PbGeI4 (space group C2/m) was studied in PET-OMat-S (machine-learned potential), where its volume equals 39 Å³/atom.

KSrCO3F (space group P-6m2) (+1.5% uniaxial strain along [0001]) was studied in DFT (PBEsol), where its static dielectric constant equals 12.

Within mBJ, anatase (titanium(IV) oxide) is found to have a hole mass (harmonic mean over directions) of 1.886 m_e. Experimentally, it has a hole mass of 0.8 m_e (anatase, 298 K).

Within MACE-MPA-0 (machine-learned potential), BaCaHf2O6 (space group P4/mmm) is found to have a shear modulus (Hill average) of 86.72 GPa, a Young's modulus (Hill average) of 221.2 GPa, an elastic constant C11 of 319.4 GPa, an elastic constant C12 of 92.03 GPa, an elastic constant C13 of 83.23 GPa and an elastic constant C33 of 320.4 GPa.

Within DFT (PBE), Ga5Sb4Bi (space group I-4m2) is found to have a formation energy of -0.1 eV/atom.

Ru11Rh (space group Amm2) (+1.2% biaxial strain in the (010) plane) was studied in r2SCAN+D3(BJ), where its density of states within about 0.4 eV of the Fermi level equals 0.818 states/eV per atom, its energy relative to the unstrained cell equals 8.531 meV/atom and its mean in-plane stress, positive in tension equals 8.262 GPa.

ordered Sn₀.₂₅Ge₀.₂₅Si₀.₅O₂ (space group Pm, No. 6) was studied in DFT (PBEsol), where its hole mass (harmonic mean over directions) equals 1.370 m_e.

Within DFT (PBE), In2GaSb3 (space group I-4m2) (remark: doubtful) is found to have a shear modulus (Hill average) of 20.44 GPa, a Young's modulus (Hill average) of 52.19 GPa, an elastic constant C11 of 68.09 GPa, an elastic constant C12 of 19.33 GPa, an elastic constant C13 of 29.01 GPa and an elastic constant C33 of 59.74 GPa.

Within DFT (PBE), ordered In₀.₇₅Al₀.₂₅Sb (space group R3m, No. 160) is found to have a formation energy of -0.1 eV/atom.

Within DFT (PBE), CoWSi₂ (space group P4/mmm, No. 123) (remark: without LO-TO splitting) is found to have a highest zone-center phonon frequency of 405 cm-1.

Within SevenNet-l3i5 (machine-learned potential), hexagonal-diamond germanium is found to have a volume of 24 Å³/atom. In the lab, Ge (Fd-3m) shows a volume of 22.63 Å³/atom (298 K, diffraction).

CaMnSi (space group P4/nmm, No. 129) was studied in MACE-MPA-0 (machine-learned potential), where its volume equals 20 Å³/atom. Experiment gives it a volume of 20.81 Å³/atom (diffraction).

Within DFT (PBEsol), ZrHfMoSi₆ (space group P2, No. 3) is found to have a volume of 15 Å³/atom.

Within DFT (PBE), AuCuSn₂ (space group Pnnm, No. 58) (under uniaxial strain of -1% in the [001] direction) is found to have a volume of 22 Å³/atom.

Within DFT (PBEsol), niobium hemicarbide (space group Fd3̄m, No. 227) is found to have a density of 7.915 g/cm³, a mean distance to the nearest neighbour of 2.168 Å, a lattice constant a of 8.724 Å and a mean distance from the Nb site to its 3 nearest neighbours of 2.168 Å. Experimentally, Nb2C (Fe2N type, P63/mmc) has a density of 7800 kg/m³.

WMo3S3Se5 (space group P3m1) (+3% shear strain between [0001] and [1-100]) was studied in DFT (PBE) (remark: doubtful: the gap is so narrow that the bands may be inverted), where its mean electron effective mass equals 0.62 m_e.